First-principles data

| crystal | symmetry | measured | functional | remark | result |
|---|---|---|---|---|---|
| Y16PdAl15O48 | P-1 | - | DFT (PBEsol) | the magnetic order is undecided | maximum local magnetic moment 0.51 Bohr magnetons; saturation magnetization 0.01 T; E(lowest non-FM order) − E(FM) 0.0 meV per magnetic atom |
| Co2FeSi | Fm-3m | ordered moment = 2.6 μB (L2_1 full Heusler, for Fe, 300 K, XMCD at L2), saturation magnetisation = 1.508 T (L21) | r2SCAN meta-GGA | - | maximum local magnetic moment 3.10 Bohr magnetons; saturation magnetization 1.59 T; Fermi-level spin polarization magnitude 71 %; E(lowest non-FM order) − E(FM) 185 meV per magnetic atom |
| Ca3V5O12 | R-3c | - | r2SCAN+U | - | maximum local magnetic moment 1.55 Bohr magnetons; saturation magnetization 0.34 T; E(lowest non-FM order) − E(FM) 10 meV per magnetic atom |
| ferric vanadate-I | - | ordered moment = 4.51 μB (for Fe, the largest of three sites, along the ellipse's major axis, at 2 K, by neutron diffraction) | r2SCAN+U | - | maximum local magnetic moment 3.99 Bohr magnetons; saturation magnetization 0.00 T; E(lowest non-FM order) − E(FM) -10 meV per magnetic atom |